Calculated properties

Within MS2, trigonal GaAl2As3 (P3m1) (+1.6% uniaxial strain along [1-100], other dimensions held) is found to have a calculated direct band gap of 1.403 eV.
Within GW (G0W0@LDA), 4H-stannic selenide (P63mc) is found to have a calculated direct band gap of 0.842 eV. Experiment gives SnSe2 (P-3m1) a smallest direct gap of 1.62 eV (optical measurement).
Within PBE, cubic GeC7 (P-43m) is found to have a calculated direct band gap of 2.447 eV.
WGeSiO6 (P2) (-0.8% biaxial strain in the (010) plane) was studied in rev-vdW-DF2, where its calculated direct band gap equals 2.815 eV.